[r²SCAN] Ni₂GaO₄ (nickel gallium oxide) in No. 74: energy of formation = -1.5 eV per atom
[Boltzmann equation in the hybrid HSE06] ZnCa₂SiTe in No. 194, temperature: 300: mean width of the phonons, as a share of their frequency, at 300 K by the Boltzmann equation in HSE06 = 1.35 %, share of the lattice thermal conductivity that is tunnelling between modes at 300 K by the Boltzmann equation in HSE06 = 3.30 %
[r²SCAN] Li2YScGe2 in P-4m2: net moment = 0.0 μB per atom
[r²SCAN] Ag₃Ge₁₅O₂₆ in No. 6, wavelength: 555, thickness: 200: yellowness b* = 2, chroma C* = 7, share of sunlight that a flat surface absorbs = 73 %, transmittance of daylight through a film 200 nm thick = 4 %, width of the hyperbolic range of photon energy = 0.26 eV, contrast of the reflectance between polarisations at 555 nm = 12 points
[r²SCAN] Tl2Sb2O(PO4)2 in Cm, (130) surface: surface energy = 0.2 J/m²
[HSE06] Nb₄Zr₄AgBa₄K₃O₂₄ in No. 215, temperature: 300: lattice thermal conductivity along c at 300 K by the Boltzmann equation in HSE06 = 4.05 W/(m K)
[r²SCAN] Sr₂IrO₄ (strontium iridium oxide) in No. 55: density = 7.26 g/cm³, cohesive energy = 5.28 eV/atom, states at Fermi level = 0.239 per eV per atom
[r²SCAN, for the best-conducting or the mean polarisation] Pd-Pt-Cd-In compound Pd₂PtCdIn₂ in No. 26 (remark: above a zero of ε1 at 2.49 eV that is too damped to count): energy of the lowest plasmon for the best-conducting or the mean polarisation = 11.23 eV
[r²SCAN with independent particles and HSE06's gap, where absorption reaches 1 per μm] HgSrB₂O₅ in No. 2, gap: HSE06, wavelength: 589, thickness: 500 (remark: 0.75 eV above the gap): photon energy at which absorption reaches 1 per μm = 4.78 eV
[r²SCAN] TiAl4 in I4/m: volume = 16 Å³ per atom
[r²SCAN] MgCo₂O₄ (magnesium cobalt oxide) in No. 91, (001) face: surface energy = 1.5 J/m²
[r²SCAN] Be₁₈Si₅C₁₄ in No. 115: calculated band gap = 0.8 eV
[r²SCAN+rVV10] elpasolite AlNaK₂H₆: energy of formation = -0.4 eV per atom
[PBEsol] Zn₃Ag₆PdRhRu₄Ge₂Si in No. 99: density = 10.44 g/cm³, energy above competing phases = 43 meV/atom, states at Fermi level = 0.38 per eV per atom
[r²SCANh] Sm₈Si₄O₁₄Te₅Se in No. 141: electronic permittivity = 5.76, lowest optical vibration at Γ = 18 cm⁻¹, highest vibration at Γ, with the longitudinal shift = 990 cm⁻¹
[HSE06+D3] AuAlSiTe4 in I-4: energy of formation = -0.2 eV per atom
[DD-RSH-CAM] Be₃N₂ (beryllium nitride) in No. 206: calculated band gap = 5.5 eV [lab value: Be3N2 (Ia-3): band gap 3.8 eV (film, ellipsometry)]
[a photodiode's simulation (drift-diffusion from r²SCAN+rVV10 and HSE06, with an input set by hand)] ordered Ga₀.₅Al₀.₅N in No. 31, wavelength: 248, thickness: 2000, diameter: 50, bias: 3, gap: HSE06, bands: semilocal, shift: 0.74 (remark: with an input set by hand): photodiode bandwidth = 23.31 GHz, quantum efficiency at 248 nm = 99 %, bandwidth-efficiency product = 23.04 GHz, saturation current density = 2473.3 A/cm²
[r²SCAN] Zn-Ga compound ZnGa₃ in No. 8: shear modulus = 29 GPa, Young's modulus = 76 GPa
[r²SCAN] Cs₂Hf₂Ge₃Ta₂O₁₆ in No. 35, (221) face: surface energy = 0.8 J/m²
[HSE06] Sn₃As₄ (tin arsenide) in No. 215: volume = 28 Å³ per atom
[spin-polarised G0W0 from r²SCAN (with PBEsol+U's spin-orbit coupling added)] CuCrO₂ (copper chromium oxide) in No. 166, start: r²SCAN: band gap by G0W0 from r2SCAN with spin-orbit coupling = 2.66 eV, splitting of the conduction edge between the spins by G0W0 from r2SCAN with spin-orbit coupling = 0.00 eV, margin from the conduction edge up to the lowest empty d level by G0W0 from r2SCAN with spin-orbit coupling = 0.00 eV
[r²SCAN] Pd8Pt2Ga in C2/m, (31-1) surface: surface energy = 1.8 J/m²
[rev-vdW-DF2] SF₇B in No. 156: density = 2.14 g/cm³, energy above competing phases = 14 meV/atom
[r²SCAN] Ba₂ZnAs₂ (barium zinc arsenide) in No. 72: bulk modulus = 41 GPa
[time-dependent r²SCAN] LiAl5S8 in P-4: main peak of electron energy loss by TDDFT = 18.8 eV
[r²SCAN] W₆O₁₅N in No. 8: contrast of the reflectance between polarisations at 555 nm = 47 points
[HSEsol] Li2CaSnGeTe4 in Cm: volume = 27 Å³ per atom
[r²SCAN, from the optical spectrum] Cu₃ScS₄ (copper scandium sulfide) in No. 121: plasma energy of the free electrons = 1.71 eV
[Meep, on r²SCAN] Re-Cu-Al compound Re₈CuAl₅ in No. 129: wire-grid extinction ratio at 365 nm = 48.7 dB, wire-grid transmittance at 365 nm = 58 %
[r²SCAN+U] brannerite-type V₂MgO₆ in No. 12: density = 3.66 g/cm³, energy above competing phases = 12 meV/atom
[r²SCAN+rVV10] NaPrSnSe₃ (sodium praseodymium tin selenide) in No. 44, (310) face: surface energy = 0.5 J/m²